1. VNbN2 (space group P-6m2): LDA mean atomic volume 9.3 A^3/atom
2. ZrPtGe (space group F-43m), -2% biaxial strain in the (111) plane: PBE mean atomic volume 19.4 A^3/atom [measured: unstrained ZrPtGe (Pnma): volume 16.91 Å³/atom (295 K, diffraction)]
3. InI (space group Cmcm): PET-OMAD-S (machine-learned potential) mean atomic volume 34.5 A^3/atom [measured: volume 37.35 Å³/atom (diffraction)]
4. Li2AgIn (space group F-43m): PET-OMAD-S (machine-learned potential) mean atomic volume 17.0 A^3/atom [measured: volume 17.74 Å³/atom (diffraction)]
5. GaBAs2 (space group P-4m2), +1% biaxial strain in the (001) plane: PBEsol mean atomic volume 18.2 A^3/atom
6. TaNbC2 (space group P4/mmm): PBE mean atomic volume 11.2 A^3/atom
7. zincblende MgSe: revTPSS mean atomic volume 26.6 A^3/atom
8. KNa2Sb (space group Fm-3m), external pressure of 6 GPa: rSCAN mean atomic volume 23.8 A^3/atom